First-principles data

According to DFT-HSE06, CdGeAs2 (cadmium germanium diarsenide) (Amm2) (same cell size and shape as CdSiAs2) has a theoretical band gap of 0.00 eV. Experiment gives unstrained CdGeAs2 (I-42d) a band gap of 0.57 eV.

At the WC level, BiLi3O4 (I-43m) (same cell size and shape as Li3NbO4) shows a theoretical band gap of 1.65 eV.